Simulation summary

GaYN2 (P-4m2), on the lattice of ScGaN2 | DFT-PBE (remark: without LO-TO splitting) | highest zone-center phonon frequency 673 cm⁻¹
1T-SnSe2 (P-3m1), +3.6% shear strain between [1-100] and [0001] | HSE06@PBE | calculated smallest direct gap 1.806 eV [experimental value: unstrained SnSe2 (CdI2 type (C6), P-3m1): smallest direct gap 1.62 eV (direct transition, optical absorption)]
TiCl4 (P2/c), -2.4% biaxial strain in the (001) plane | PET-MAD-S 1.6+D3(BJ) (machine-learned potential) | volume 24.0 Å³ per atom [experimental value: unstrained TiCl4 (P21/c): volume 29.62 Å³/atom (150 K, diffraction)]
Nb3WMo3 (R3m), +1% biaxial strain in the (0001) plane | DFT-r2SCAN | lattice constant a 3.108 Å | lattice constant c 43.51 Å | density 10.27 g/cm³ | mean distance to the nearest neighbour 2.707 Å | shortest distance from Nb to its first shell of neighbours 2.717 Å | longest distance from Nb to its first shell of neighbours 3.108 Å
NiFeO2 (C2/m), +0.5% uniaxial strain along [010] | DFT-PBEsol | largest spin moment on one atom 3.310 μB | energy relative to the unstrained cell 0.136 meV/atom | uniaxial stress, positive in tension 0.642 GPa
In4NP2Sb (P-4m2), +6.75% shear strain between [001] and [100] | PET-OMat-S (machine-learned potential) | energy relative to the unstrained cell 10.89 meV/atom | shear stress 2.065 GPa
ZnHgMgS3 (P3m1), -2.4% biaxial strain in the (0001) plane, other dimensions held | DFT-PBEsol (remark: without LO-TO splitting) | highest zone-center phonon frequency 391 cm⁻¹
BiF5 (I4/m) | PBE+D3(BJ) | bulk modulus 18 GPa
TaLiO3 (Cmcm) | DFT-PBE | energy relative to the R3c structure 146.8 meV/atom
B2 RuTi (Pm-3m) | DFT-PBE (remark: without LO-TO splitting) | highest zone-center phonon frequency 219 cm⁻¹
BC2N (P2221), -0.8% biaxial strain in the (010) plane | GW (G₀W₀@PBEsol) | calculated band gap 3.54 eV [experimental value: unstrained BC2N (phase not stated): band gap 2.0 eV]
Ni5CuFe2 (Pmmm), -0.5% biaxial strain in the (001) plane | DFT-PBE | calculated band gap 0.00 eV
Rb2InFeF6 (Fm-3m) | PBE+U | lattice constant a 9.137 Å
FeMnNi2 (P4/mmm) | revPBE | net magnetic moment 1.87 μB per atom
K2CaC2O6 (R-3m), -1.5% biaxial strain in the (0001) plane | SCAN | volume 13.4 Å³ per atom [experimental value: unstrained K2CaC2O6 (R-3m): volume 13.80 Å³/atom (diffraction)]
SnPbSe2 (R-3m) | r²SCAN+rVV10 | volume 27.9 Å³ per atom